First-principles data

rev-vdW-DF2 gives Mo2S7SeSn2 (space group Pm, #6) a volume per atom of 21.0 A^3/atom.

TM predicts that a W-on-Nb substitution in Cr3Si-type Nb3Rh (with 8.33% tungsten) has a density of states within about 0.4 eV of the Fermi energy of 0.933 states/eV per atom.

r2SCAN meta-GGA gives F6LiOs (space group R-3, #148) an a of 5.053 Å and a c lattice constant of 13.58 Å. In experiments on it, a = 5.106, c = 13.611 Å (299 K, synchrotron powder XRD).

DFT (PBEsol) gives CrPd4(110) surface (space group I4/m, #87) (12.9 Å thick film) (remark: not the ground state) a work function φ of 4.73 eV.